Calculated properties

tetragonal Pb2LaNaO6 (space group I-42m); WC; volume: 14.8 Å3/atom
stannite-type CZTS, -3% [001] uniaxial strain, lateral dimensions fixed; MACE-MPA-0 (machine-learned potential); strain-induced change in total energy: 5.015 meV atom⁻¹; uniaxial stress σ (positive in tension): -2.694 GPa
rhombohedral Mn3V3O8 (space group R-3m); PBE+U; volume: 11.8 Å3/atom
Nd2CuO4 (space group I4/mmm); PW91; average DOS within approximately ±0.2 eV of the Fermi level: 0.764 states/eV per atom; spin polarization ratio near the Fermi energy: 90.38 %; largest single-site spin moment (m_max): 2.842 Bohr magnetons; vs lab value: ordered moment 1.3 μB (for Nd, roughly, at 0.4 K, by neutron scattering, on a single crystal)